Computed values

r²SCAN gives triclinic Zn₇Be₈RuS₁₆ (No. 1) a ρ_calc of 3.49 g/cm^3, a formation energy with respect to competing phases of 127 meV/atom and an atomisation energy per atom of 3.88 eV per atom.
HSE06 with spin-orbit coupling where it matters, over all directions gives tetragonal BiAsO₄ (bismuth arsenate) (No. 88) an electron effective mass of 0.70 m_0.
HSE06 predicts that orthorhombic Tl₂SnO₃ (No. 62) has a net magnetization of 0.00 Bohr magnetons per atom.
r2SCAN+rVV10 predicts that trigonal Gd₂NBr₂ (No. 164) has an E_exfol of 16.2 meV/Å² and an exfoliation energy per unit area without the van der Waals term of 2.41 meV/Å².
HSE06 gives monoclinic KNa₃Al₄S₆ (No. 12) a calculated bandgap energy of 2.99 eV.
r²SCAN gives rhombohedral Ra₃Sb₂O₈ (No. 166) a ΔE_f of -2.27 eV per atom.
r²SCAN predicts that Zn2GaVN4 (I-4) has a net magnetization of 0.00 Bohr magnetons per atom.
band alignment (HSE06, as a correction to r2SCAN) predicts that a (201) slab of α-strontium metatantalate has a conduction-band discontinuity ΔE_C with respect to InP (HSE06 hybrid functional) of 1.84 eV, a HSE06 hole injection barrier from InP of 1.63 eV and a limiting band-offset barrier for carriers from InP at the most stable face (HSE06) of 1.63 eV.
the study of adsorption in HSE06+D4 (starting from r2SCAN's structures) predicts that the (111) surface of Cu7Al (Fm-3m) has a S* adsorption energy ΔE_ads (hybrid DFT, HSE06+D4) of -1.40 eV.
G₀W₀@r2SCAN gives tetragonal MgAl₂SiN₄ (No. 121) a calculated fundamental band gap from G₀W₀ of 5.29 eV.
r2SCAN+rVV10 predicts that rhombohedral SrGa₂Sb₂O₇ (No. 155) has a ΔE_f of -2.03 eV per atom.
r2SCAN+U predicts that monoclinic Ba₂CoO₄ (No. 14) has an average volume per atom of 17.0 Å^3/atom. Experiment gives it a volume of 16.64 Å³/atom (293 K, diffraction).
G₀W₀@r2SCAN, with the vacuum from r2SCAN predicts that a (110) slab of monoclinic Ca₂Si₅N₈ (No. 9) has a depth of the G0W0 conduction band minimum below the vacuum level at the most stable surface of 1.34 eV and a G0W0 ionization potential of the most stable surface of 6.74 eV.
r²SCAN gives the (01-1) surface of Mg8Hg3PdS12 (P1) (remark: may be polar) a γ_surf of 0.58 J/m2.
r2SCAN+U+rVV10 gives Pb2Mn3O8 (C2/m) an average volume per atom of 13.0 Å^3/atom.
r²SCAN gives orthorhombic Mn₃NiP₂ (No. 26) a shear modulus of 68 GPa and a tensile modulus of 167 GPa.
r²SCAN gives a (101̄3) slab of hexagonal ScNi₂Ga (No. 194) (non-spin-polarized) a γ_surf of 1.62 J/m2.
r2SCAN+rVV10 predicts that monoclinic Be₂Ge₂AsP₃ (No. 5) has a ρ_calc of 3.84 g/cm^3, a formation energy with respect to competing phases of 4 meV/atom and an atomisation energy per atom of 4.01 eV per atom.
r²SCAN gives a (310) slab of tetragonal LaRu₄B₄ (No. 86) a γ_surf of 2.19 J/m2.
r²SCAN predicts that Sr2Rh2Ga (C2/c) has a compression modulus of 68 GPa.
GGA-PBEsol gives cubic Sc₃₁CrAg₃₂ (No. 229) a compression modulus of 93 GPa.
r²SCAN gives a carbon interstitial defect (Cᵢ) in orthorhombic Y₃TaN₄ (No. 65) an E_bind (single C interstitial) of -2.23 eV, a relaxation volume of one C interstitial of 11.8 Å^3 and a change in total cell magnetisation on addition of one carbon atom of 0.00 μ_B.
r2SCANh gives PbZn4Ti5O16 (Cm) a net magnetization of 0.00 Bohr magnetons per atom.
r²SCAN gives Zr5Al4 (P63/mcm) an average volume per atom of 19.9 Å^3/atom.